DFT results

formula	space group	case	theory	remark	result	experiment
Ni3RuSi2	Pmc21	-	r2SCAN	-	bulk modulus 234 GPa	-
Th2Ni7	R-3m	interstitial H	r2SCAN	-	binding energy of one added H atom 0.08 eV; volume that one added H atom takes up 3.6 Å³; change of the cell's net moment with one H atom added -0.46 μB	-
NbZn5	P4/mmm	-	r2SCAN	-	magnetic moment 0.00 μB per atom	-
wurtzite HgTe	-	(10-12) face	r2SCAN+rVV10	-	surface energy 0.30 J/m²	-
BaMg5Sb4	P-3m1	-	r2SCAN+rVV10	-	magnetic moment 0.00 μB per atom	-
Tc3CoRu9	Pm	-	r2SCAN	the magnetic order is undecided	magnetic moment 0.15 μB per atom	-
brannerite-type ZnV2O6	C2/m	neutral vanadium-site vacancy	r2SCAN+U	-	change of the net moment by a vacancy 1 μB	-
PrAu9Zn3	C2/m	(001) face	r2SCAN	on (001), next to Au and Pr	barrier to splitting gaseous H2 in r2SCAN 0.393 eV; energy of H2's fragments side by side in r2SCAN 0.37 eV; transition-state energy for splitting H2 in r2SCAN 0.39 eV	-
Sm4O4Se3	Amm2	(100) face, against: Si	band alignment (HSE06, as a correction to r2SCAN+rVV10)	a learned potential puts a cut that couldn't be used 0.13 J/m² lower; 4f levels left out	barrier for electrons from silicon by HSE06 1.21 eV; barrier for holes from silicon by HSE06 -0.27 eV; limiting barrier from silicon by HSE06 -0.27 eV	-
Zr5Bi	Cmmm	(100) face	r2SCAN	-	surface energy 1.41 J/m²	-
Y3Zn11	Immm	-	r2SCAN	-	density 6.70 g/cm³; energy above competing phases -1 meV/atom; cohesive energy 2.42 eV/atom; states at Fermi level 0.41 per eV per atom	-
RaCa7Nb8O24(O2)4	P1	-	G0W0 with spin-orbit coupling	-	calculated band gap 5.12 eV	-
NaNd5Se8	I-4	-	r2SCAN+rVV10	-	density 6.46 g/cm³; energy above competing phases -2 meV/atom	-
Gd2O2(CN2)	P-3m1	-	r2SCAN	-	density 6.31 g/cm³; energy above competing phases -75 meV/atom; cohesive energy 6.73 eV/atom	-
GaAlSb2	R3m	carriers: electrons	HSE06 with spin-orbit coupling where it matters, at 300 K	-	density-of-states mass of the electrons in HSE06 0.08 mₑ	-
Y5Zn2	C2/c	-	r2SCAN	-	formation energy -0.18 eV per atom	-
Mg2SnGeN4	Pmn21	interstitial Zn	r2SCAN, against HSE06's band edges	-	defect's donor level, below the conduction-band bottom 0.25 eV; defect's deepest level, from the nearer band edge 0.25 eV	-
Mn2Fe3W(PO4)6	R3	-	r2SCAN+U	-	density 3.81 g/cm³; energy above competing phases 15 meV/atom	-
PbGe4O9	C2	-	r2SCAN	-	volume 12.8 Å³ per atom	volume 12.59 Å³/atom (diffraction)
Zn8Se7S	F-43m	-	HSE06	-	calculated band gap with spin-orbit coupling 2.40 eV	-
Ca3V2O8	C2/c	-	HSE06	-	calculated band gap 5.06 eV	Ca3V2O8 (R3c): optical gap 3.5 eV (fundamental absorption boundary, optical absorption)
alpha-Rh2As	-	(111) face	PET-MAD	-	adsorption energy of whole CO by a learned potential, which relaxed the structures -1.83 eV	-
KScSe4	P4/nbm	(001) face	r2SCAN+rVV10	-	surface energy 0.49 J/m²	-
Ti2CoRh	P4/mmm	(102) face	r2SCAN	-	surface energy 2.04 J/m²	-